| Formula | Space group | System | Method | Remark | Result | experiment |
|---|---|---|---|---|---|---|
| ordered Hg0.5Mg0.5Se | Cm | pressurized to 4 GPa | mTASK | - | calculated bandgap energy 2.07 eV | - |
| ZrK2H6 | P-62m | - | DFT-HSE06 | - | single-crystal elastic constant C13 11.10 GPa; single-crystal elastic constant C33 122.2 GPa; single-crystal elastic constant C44 17.66 GPa; Voigt-Reuss-Hill Poisson ratio ν_VRH 0.238; isotropic aggregate V_P 5.290 km/s; S-wave velocity of the polycrystalline material 3.101 km/s | - |
| AuGeP | P3m1 | - | PET-OMat-S (machine-learned potential) | - | bulk modulus 98 GPa | - |
| ordered Sc0.5Ga0.5BN2 | Cmmm | - | DFT-PBEsol | - | min. optical phonon freq. at Γ (imag. as negative) -738.7 cm^-1 | - |
| ordered K0.25Rb0.75SrAs | I4mm | - | DFT-r2SCAN | - | CBM effective mass 0.25 m₀ | - |
| FeNi | C2/m | - | DFT-r2SCAN | - | density of states within about 0.4 eV of the Fermi energy 0.624 states/eV per atom; DOS spin polarization near E_F -56.90 %; largest on-site spin moment 2.955 μB | Fe0.5Ni0.5 (alloy, Fm-3m): ordered moment = 2.54 μB (single crystal, for Fe, 300 K, disordered, neutron scattering) |
| Ga2Al2N3P | Cm | - | SCAN+rVV10 | - | CBM effective mass 0.22 m₀ | - |
| AlPbAgTe3 | Cm | - | TM | doubtful: it includes the strain energy of another functional's geometry | ΔE_f -0.16 eV/atom | - |
| ordered Ba0.5Sr0.5Au2 | C2/m | - | r2SCAN+D3(BJ)-ATM | - | density of states within about 0.4 eV of the Fermi energy 0.337 states/eV per atom | - |
| ordered Cs0.25Rb0.25K0.5I | P2/m | pressurized to 1 GPa | DFT-PBEsol | without LO-TO splitting | maximum zone-center phonon frequency (no LO-TO splitting) 128 cm^-1 | - |
| NbNiSn | F-43m | - | DFT-r2SCAN | - | resistivity ρ at 300 K 76.7 uOhm cm | - |
| PtAgNaF6 | P312 | - | DFT-HSE06 | - | V/N 15.8 Å^3/atom | - |
| Cu2YBaGe2 | P-3m1 | - | PET-OMat-S (machine-learned potential) | - | ΔE_f -0.55 eV/atom | - |
| TaLaSr2O6 | C2/m | - | DFT-PBEsol | - | reciprocal of the direction-averaged inverse hole effective mass 3.239 m₀; G_VRH 47.93 GPa; Hill Young's modulus E_H 128.4 GPa; Γ-point frequency of the computational cell's topmost phonon branch 766.5 cm^-1; Voigt-Reuss-Hill Poisson ratio ν_VRH 0.339; isotropic aggregate V_P 5.474 km/s | - |
| Rh3Zr | R-3m | - | mBEEF | - | V/N 15.0 Å^3/atom | Rh3Zr (Pm-3m): volume = 14.68 Å³/atom (diffraction) |
| PtZrGe | F-43m | - | r2SCAN-L | - | V/N 19.8 Å^3/atom | PtZrGe (Pnma): volume = 16.91 Å³/atom (295 K, diffraction) |